Formula & Symmetry & System & Method & Remark & Result & experiment \\
\hline
Hf2ZrSe4Te2 & P3m1, no. 156 & under 3 GPa pressure & rVV10 & - & average DOS within approximately ±0.2 eV of the Fermi level 0.246 states/eV per atom & - \\
RbLuO2 & P63/mmc, no. 194 & - & DFT (r2SCAN) & - & heat of formation -2.98 eV atom⁻¹ & - \\
gray arsenic & - & uniaxially strained by -3% along [11-20] & HSE06+D3(BJ) & without LO-TO splitting & highest Γ-point phonon frequency 269 1/cm & unstrained As (R-3m): highest zone-centre phonon = 257 cm⁻¹ (A1g mode, crystalline arsenic, Raman) \\
ScPd5P & P4/mmm & - & HSE12s+SOC & - & average DOS within approximately ±0.2 eV of the Fermi level 0.195 states/eV per atom & - \\
TiC (titanium carbide) & P-6m2, no. 187 & - & DFT-PBEsol & - & cell volume per atom 10.5 Å^3/atom & TiC (Fm-3m): volume = 10.13 Å³/atom (diffraction) \\
TaTiMn4 & F-43m, no. 216 & - & DFT-PBEsol & - & minimum optical phonon frequency ω_min at the Γ point (imaginary modes negative) 142.1 1/cm & - \\
Sc2AsTe & P63/mmc & -3% biaxial strain in the (0001) plane & DFT-PBEsol & without LO-TO splitting & highest Γ-point phonon frequency 280 1/cm & - \\
HfZr2As4 & I-42d, no. 122 & - & DFT-PBEsol & - & cell volume per atom 18.7 Å^3/atom & - \\
SnSi7 & Pmm2, no. 25 & - & DFT (LDA) & - & calculated E_gap 0.21 eV & - \\
AuNiO2 & P63/mmc, no. 194 & - & HSE12s & - & calculated E_gap 0.00 eV & - \\
ScTaN2O & Pmc21, no. 26 & - & PET-OMat-S (machine-learned potential) & - & Voigt–Reuss–Hill shear modulus 59.69 GPa; E_VRH 155.9 GPa; Poisson's ratio (Voigt–Reuss–Hill average) 0.306; longitudinal sound velocity v_l (polycrystalline) 5.422 km/s; v_t (polycrystal) 2.866 km/s; elastic Debye temperature θ_D 412.8 K & - \\
V3TiC2Ge2 & P3m1 & - & DFT-PBEsol & doubtful & average DOS within approximately ±0.2 eV of the Fermi level 0.608 states/eV per atom & - \\
LaMo2Si2C & P4/mmm & - & PBEsol+DMFT & - & highest long-lived on-site d-electron moment in the paramagnetic (PM) phase 0.119 μB; maximum equal-time d-shell moment 1.725 μB; mass enhancement factor 1.105 & - \\
HfSn3S3Se5 & P3m1 & +1.5% uniaxial strain along [11-20], other dimensions held & HSEsol & - & calculated minimum direct band gap 1.497 eV & - \\
La3AlO & Pm-3m, no. 221 & strained +2.25% in shear between [110] and [001] & PET-MAD-S 1.6 (machine-learned potential) & - & minimum optical phonon frequency ω_min at the Γ point (imaginary modes negative) 70.34 1/cm & - \\
KAgHfF6 & P312 & - & hybrid DFT (HSE06) & - & elastic constant C33 18.63 GPa; elastic constant C44 9.26 GPa; Poisson's ratio (Voigt–Reuss–Hill average) 0.321; longitudinal sound velocity v_l (polycrystalline) 2.743 km/s; v_t (polycrystal) 1.407 km/s; elastic Debye temperature θ_D 175.2 K & - \\
SrCuAgGeS3Se & P1, no. 1 & - & PET-OMat-S (machine-learned potential) & - & minimum optical phonon frequency ω_min at the Γ point (imaginary modes negative) 44.76 1/cm & - \\
Cu2TeS & Cmc21 & - & DFT (r2SCAN) & - & average DOS within approximately ±0.2 eV of the Fermi level 0.221 states/eV per atom; Voigt–Reuss–Hill shear modulus 13.26 GPa; E_VRH 35.97 GPa; Poisson's ratio (Voigt–Reuss–Hill average) 0.356; longitudinal sound velocity v_l (polycrystalline) 3.213 km/s; v_t (polycrystal) 1.519 km/s & - \\
Mg3Zn3SSe2Te3 & Pm, no. 6 & - & DFT-PBEsol & - & cell volume per atom 26.6 Å^3/atom & - \\
RuRhPtAl3 & Amm2, no. 38 & - & AM05 & doubtful: it includes the strain energy of another functional's geometry & heat of formation -0.96 eV atom⁻¹ & - \\
AlAs (aluminum arsenide) & - & - & DFT-PBEsol & without LO-TO splitting & highest Γ-point phonon frequency 354 1/cm & highest zone-centre phonon = 363 cm⁻¹ (zinc blende, Raman) \\
Ta2NbIn & P4/mmm, no. 123 & - & vdW-DF-cx & doubtful & average Fermi velocity 3.396 10⁵ m/s & - \\
Ba2SiS2Se2 & P21/m, no. 11 & - & WC & - & calculated E_gap 2.61 eV & - \\
WTi2Al & P42/mmc, no. 131 & - & EAM (force field) & - & cell volume per atom 17.7 Å^3/atom & - \\